## ZrBr₃ in P6₃/mcm, Nb at the Zr position (Nb_Zr), on 1 of 6 sublattice sites
LDA results
remark: doubtful: the average over energy may be far from the value at the Fermi level itself, and can even change the other way
density of states within about 0.4 eV of the Fermi level: 0.420 states/eV per atom

## NiFe₃(010) surface in Cmmm, d_slab = 3.9 Å
PBEsol results
net magnetic moment: 2.26 μB/atom

## SnGe₂SeTe₂ in P3m1
PET-OMAD-S (machine-learned potential) results
formation energy: -0.21 eV/atom

## orthorhombic GeSe
rev-vdW-DF2 results
lattice constant a: 11.12 Å
lattice constant b: 3.902 Å
lattice constant c: 4.361 Å
density: 5.323 g/cm³
mean distance to the nearest neighbour: 2.577 Å
mean spacing of the layers: 5.559 Å
lab value: a = 10.82, c = 4.403 Å (orthorhombic black-phosphorus-like, Pnma setting, X-ray diffraction, on the paper's own axes), density = 5.6 g/cm³ (orthorhombic, 298 K)

## defect chalcopyrite Ga₂CdSe₄
PBE results
density: 4.988 g/cm³
mean distance to the nearest neighbour: 2.488 Å
lattice constant a: 5.867 Å
lattice constant c: 10.98 Å
mean distance from Ga to its 4 nearest neighbours: 2.455 Å
lab value: density = 5.32 g/cm³ (defect chalcopyrite), a = 5.743, c = 10.756 Å (structure refinement)

## NiTiGeSi in Pmn2₁
MACE-MPA-0 (machine-learned potential) results
formation energy: -0.43 eV/atom

## ScGe₂SbSe₅ in P3m1, two-dimensional structure, 1L
LDA results
remark: doubtful
ionization energy: 5.17 eV

## Ta12Ga3Ge in Fm-3
MACE-MPA-0 (machine-learned potential) results
shear modulus (Hill average): 71.57 GPa
Young's modulus (Hill average): 179.5 GPa
highest zone-centre vibration of the computed cell: 106.3 cm⁻¹
energy of mixing from Ta3Ge and Ta3Ga in the Pm-3n structure: -1.744 meV/atom
Poisson's ratio (Hill average): 0.254
longitudinal speed of sound in a polycrystal: 3.771 km/s

## ordered In₀.₇₅Al₀.₂₅As in R3m
PBE results
lattice constant a: 4.294 Å
lattice constant c: 42.11 Å

## InAs(001) surface in Pa-3, d_slab = 11.1 Å
HSE06 results
electron affinity: 4.24 eV
lab value: InAs (zincblende, F-43m): electron affinity = 4.92 eV (298 K)

## ordered ZnS₀.₅Se₀.₅ in P-4m2, neutral vacancy on the Zn sublattice (V_Zn), (001) biaxial strain ε = -0.8%, 32-atom cell, relative to the pure elements
LDA results
remark: doubtful: it includes the strain energy of another functional's geometry
formation energy: 3.64 eV

## ordered As₂Te₁.₅Se₁.₅, two-dimensional structure
PBEsol results
remark: doubtful
electron affinity: 3.67 eV